First-principles data

Formula & Space group & Case & observed & Method & Remark & Result \\
\hline
RhCo2CuAl4 & R-3m & - & - & BLYP & doubtful: it includes the strain energy of another functional's geometry & ΔH$_f$ -0.6 eV/atom \\
Ba₂FePbS₆ & P4/mmm, #123 & - & - & DFT-PBEsol & - & V/N 24 A^3/atom \\
Sn$_2$GeZnO$_4$ & Pm, No. 6 & - & - & DFT-HSE06 & - & effective mass of electrons 0.34 m_0 \\
RuOCl$_2$ & Immm, No. 71 & at 2 GPa & - & r2SCAN+D3(BJ) & - & V/N 17 A^3/atom \\
TaW7 & Immm & - & - & DFT-r2SCAN & - & ΔH$_f$ -0.1 eV/atom \\
MgZn3Se4 & Cm & - & - & DFT-PBEsol & - & calculated band-gap energy 1.4 eV \\
Ti$_4$InN$_2$S & P$\bar{6}$m2, No. 187 & - & - & HSEsol & - & density of states N(E) averaged over approximately E$_F$ ± 0.2 eV 0.375 states/eV per atom; modulus of rigidity (Hill average) 119.9 GPa; VRH Young's modulus 293.9 GPa; elastic constant C$_{11}$ 319.8 GPa; elastic constant C$_{12}$ 75.35 GPa; elastic constant C$_{13}$ 121.3 GPa \\
NbRuO$_4$ & Cmmm, No. 65 & - & - & v2-sregTM & - & calculated band-gap energy 0.0 eV \\
SrGaSiH & P3m1 & -1.2% biaxial strain in the (10-10) plane & - & MS2 & doubtful & orientationally averaged effective hole mass (harmonic average) 0.622 m_0 \\
Nb3Ta2W3 & Immm & - & - & DFT-HSE06 & - & V/N 17 A^3/atom \\
Ga$_2$AlB$_2$As$_5$ & R3m, No. 160 & R3m order with 10% unlike pairs & - & DFT-r2SCAN & - & relative energy taking the R3m atomic ordering with 40% unlike-species pairs as zero 1.460 meV atom⁻¹ \\
Na2TaNbO6 & Imm2 & - & - & DFT-PBEsol & - & ΔH$_f$ -2.6 eV/atom \\
TaRu$_8$ & I4/mmm, No. 139 & +1% uniaxial strain along [001], other dimensions held & - & GFN1-xTB (tight binding) & - & total energy per atom referenced to zero strain 2.155 meV atom⁻¹; tension-positive uniaxial stress 3.549 GPa \\
Co6NiSn2Si2 & P3m1 & - & - & DFT-PBEsol & - & V/N 12 A^3/atom \\
chalcopyrite lithium indium diselenide & I$\bar{4}$2d, No. 122 & - & - & DFT-r2SCAN & - & V/N 26 A^3/atom \\
rock-salt aluminum nitride & - & -0.75% uniaxial strain along [001] & unstrained AlN (P63mc): volume = 10.43 Å³/atom (diffraction) & CHGNet 0.3.0+D3(BJ) (machine-learned potential) & - & V/N 8 A^3/atom \\
C$_5$H$_5$Cl$_3$Ti & P2$_1$/m, No. 11 & at 1 GPa & - & HSE06+D3(BJ) & - & calculated band-gap energy 3.8 eV \\
Mg$_2$CdPbSeTe$_3$ & Pm, No. 6 & - & - & DFT-HSE06 & - & V/N 34 A^3/atom \\
GaAl$_3$P$_3$As & P3m1, No. 156 & - & - & MACE-MPA-0 (machine-learned potential) & - & compression modulus 87 GPa \\
RhNiPt2Al4 & Imm2 & -2.4% uniaxial strain along [010], other dimensions held & - & DFT-HSE06 & - & calculated band-gap energy 0.0 eV \\
Th$_2$NAsO & Cm, No. 8 & - & - & DFT-HSE06 & - & calculated band-gap energy 1.4 eV \\
CoPd7 & Fm-3m & - & - & EAM (force field) & without LO-TO splitting & highest optical phonon frequency at Γ 230 cm⁻¹ \\
TiCoIrAg & P4$_2$22, No. 93 & - & - & DFT-PBEsol & - & V/N 14 A^3/atom \\
LaFe$_2$Ga & P6$_3$/mmc, No. 194 & - & - & DFT-r2SCAN & doubtful & V/N 20 A^3/atom \\
SrO & P63/mmc & - & SrO (Fm-3m): volume = 14.99 Å³/atom (diffraction) & PET-OMat-S+D3(BJ) (machine-learned potential) & - & V/N 17 A^3/atom \\
WC-type niobium nitride & P$\bar{6}$m2, No. 187 & - & volume = 10.44 Å³/atom (diffraction) & DFT (LDA) & - & V/N 10 A^3/atom \\
TiRhP & Pnma, No. 62 & - & - & OFR2 & - & density of states N(E) averaged over approximately E$_F$ ± 0.4 eV 0.378 states/eV per atom \\
MgZn$_3$Te$_4$ & P3m1, No. 156 & - & - & r2SCAN+D4 & - & effective mass of electrons 0.13 m_0 \\
GaBiSe$_2$ & R$\bar{3}$m, No. 166 & - & - & DFT (LDA) & - & frequency of the lowest Γ-point optical mode (negative values denote imaginary frequencies) 66.63 cm⁻¹ \\
Ga$_7$AlTeSe$_7$ & P3m1, No. 156 & +1% uniaxial strain along [1-100], other dimensions held & - & HSE06+D3 & - & calculated E$_g$ (direct) 1.483 eV; total energy per atom referenced to zero strain 0.059 meV atom⁻¹; tension-positive uniaxial stress 0.885 GPa \\
Cr$_4$Co$_2$CAs & P$\bar{3}$m1, No. 164 & on the lattice of Cr4Zn2CAs & - & PET-OMat-S (machine-learned potential) & - & compression modulus 114 GPa \\
CsAlCl$_2$Br$_2$ & R3m, No. 160 & - & - & DFT-r2SCAN & - & density ρ 3.511 g/cm³; avg. NN distance r$_{NN}$ 2.677 Å; unit-cell edge length a 5.224 Å; c-axis lattice parameter 23.45 Å; ⟨d⟩ from the Al site to its 8 NNs 2.822 Å \\